Calculated properties

[WC] triclinic Ag2C3S3 (P-1, no. 2): average DOS within approximately ±0.4 eV of the Fermi level = 0.214 states/eV per atom
[DD-RSH-CAM] tetragonal InVO4 (I41/a, no. 88): theoretical band-gap energy = 4.10 eV
[hybrid DFT (HSE06)] litharge (PbO), uniaxial strain ε = +1% along [100]: theoretical smallest valence-to-conduction band gap at the same k-point = 3.271 eV [measured: unstrained PbO (P4/nmm): smallest direct gap = 2.84 eV (300 K, optical absorption)]
[DFT (r2SCAN)] tetragonal Ti2Cr3 (I4/mmm, no. 139): atomic volume = 13.3 Å3/atom
[DFT (r2SCAN)] NbWGe2Si2 (C2/m), at 5 GPa: a = 8.701 Å, cell parameter along the b axis = 3.268 Å, unit-cell parameter c = 6.553 Å, ρ = 9.179 g/cc, mean distance to the closest neighbouring atom = 2.648 Å, shortest Nb–neighbor distance in the first coordination shell = 2.700 Å
[AM05] monoclinic NiVO4 (C2/m, no. 12): magnetic moment = 0.11 μB/atom
[hybrid DFT (HSE06)] cubic K2LiAlH6: theoretical smallest valence-to-conduction band gap at the same k-point = 4.017 eV, m_h* (harmonic average over directions) = 0.608 m_0, optical transition energy (median) = 8.066 eV
[DFT (PBEsol)] orthorhombic W3C2 (Cmcm, no. 63): E_form = 0.04 eV/atom
[hybrid DFT (HSE06)] rhombohedral In3ScO6 (R-3, no. 148), cell parameters taken from Y3ScO6: theoretical smallest valence-to-conduction band gap at the same k-point = 3.050 eV
[DFT (r2SCAN)] rhombohedral LaY2B6 (R-3m, no. 166): average DOS within approximately ±0.2 eV of the Fermi level = 0.421 states/eV per atom
[DD-RSH-CAM] double perovskite Ca2MgWO6: theoretical band-gap energy = 5.92 eV
[DFT-LDA] trigonal ordered SnS1.75Te0.25 (P3m1, no. 156) (remark: doubtful: the cells may differ in a second way, such as a distortion that only some of them made, so their differences needn't come from the stated change): average DOS within approximately ±0.4 eV of the Fermi level = 0.402 states/eV per atom
[vdW-DF-cx] orthorhombic AgZn5 (Cmmm, no. 65), uniaxial strain ε = -1.5% along [010]: average DOS within approximately ±0.2 eV of the Fermi level = 0.295 states/eV per atom
[HSE06+D3] monoclinic C4H8N2O4 (C2/m, no. 12): shortest O–neighbor distance in the first coordination shell = 1.254 Å, distance from O to its farthest first-shell neighbor = 1.254 Å
[MS0] rhombohedral Sc3AlSe3S3 (R3, no. 146) (remark: doubtful: it includes the strain energy of another functional's geometry): E_form = -1.68 eV/atom
[DFT (r2SCAN)] NiPd7B4 (Cm), -0.8% uniaxial strain along [001]: theoretical band-gap energy = 0.00 eV
[hybrid DFT (HSE06)] monoclinic In2F3 (C2/m, no. 12), +0.75% equibiaxial strain in (001): a = 15.80 Å, cell parameter along the b axis = 4.345 Å, unit-cell parameter c = 5.959 Å, ρ = 5.051 g/cc, mean distance to the closest neighbouring atom = 2.224 Å, shortest F–neighbor distance in the first coordination shell = 2.153 Å
[r²SCAN-L] Y6Rh2Al5SnGe4 (Amm2): average DOS within approximately ±0.4 eV of the Fermi level = 0.374 states/eV per atom
[DFT (PBEsol)] tetragonal PbBi2Ta2O9 (I4/mmm, no. 139) (remark: doubtful: the cell is unstable against strain in DFT): c11 = 355.7 GPa, c12 = 75.41 GPa, c13 = 83.59 GPa, c33 = 136.0 GPa, c44 = -353.8 GPa
[DFT (r2SCAN)] tetragonal CoPt2Cu5 (I4/mmm, no. 139), cell parameters taken from CoPt2Ni5: average DOS within approximately ±0.2 eV of the Fermi level = 0.410 states/eV per atom, max. atomic spin moment m_s = 1.940 μB
[DFT-LDA] orthorhombic ordered Hg0.8Mg0.2Se0.8Te0.2 (Imm2, no. 44): theoretical band-gap energy = 0.00 eV
[EAM (force field)] tetragonal Ti2Al3 (I4/mmm, no. 139) (remark: doubtful: it relaxed to a cell whose proportions differ from the given one's by over 8%): c44 = 24.51 GPa, Poisson's ratio (Hill) = 0.332, longitudinal acoustic velocity (polycrystalline average) = 4.951 km s⁻¹, polycrystalline shear wave velocity = 2.485 km s⁻¹, elastic Debye temperature θ_D = 320.9 K
[hybrid DFT (HSE06)] trigonal ordered Ga0.5Al2.5BN4 (P3m1, no. 156): theoretical smallest valence-to-conduction band gap at the same k-point = 4.815 eV
[PET-OMat-S (machine-learned potential)] Ni2MnSb (Pm-3m): polycrystalline shear wave velocity = 1.763 km s⁻¹, elastic Debye temperature θ_D = 244.3 K
[SG4] tetragonal W5Ta (P4/mmm, no. 123), +2% equibiaxial strain in (001): atomic volume = 16.4 Å3/atom
[rVV10] tetragonal S (I4/mmm, no. 139): atomic volume = 22.8 Å3/atom [measured: S (Fddd): volume = 25.52 Å³/atom (diffraction)]
[hybrid DFT (HSE06)] Sr2HgAsSb (Cmc21), -0.5% biaxial strain in the (001) plane: a = 4.585 Å, cell parameter along the b axis = 16.91 Å, unit-cell parameter c = 8.027 Å, ρ = 6.111 g/cc, mean distance to the closest neighbouring atom = 2.930 Å, shortest Hg–neighbor distance in the first coordination shell = 2.747 Å
[DSH] Na2MgSiS4 (I-42m), on the lattice of Na2MgGeS4: theoretical smallest valence-to-conduction band gap at the same k-point = 5.263 eV
[OFR2] orthorhombic SnNi2AuIn2 (Cmmm, no. 65): average DOS within approximately ±0.2 eV of the Fermi level = 0.517 states/eV per atom
[DFT (r2SCAN)] Ga6AlAsSb6 (R3m), -1% biaxial strain in the (0001) plane: atomic volume = 27.7 Å3/atom
[BEEF-vdW] hexagonal ordered Cs2.5K0.5As (P-6m2, no. 187): atomic volume = 51.1 Å3/atom
[DFT (r2SCAN)] Sr2Zn3Al (P-6m2), +1% biaxial strain in the (11-20) plane: a = 4.570 Å, unit-cell parameter c = 8.658 Å, ρ = 4.257 g/cc, mean distance to the closest neighbouring atom = 2.872 Å, shortest Zn–neighbor distance in the first coordination shell = 2.619 Å, distance from Zn to its farthest first-shell neighbor = 2.647 Å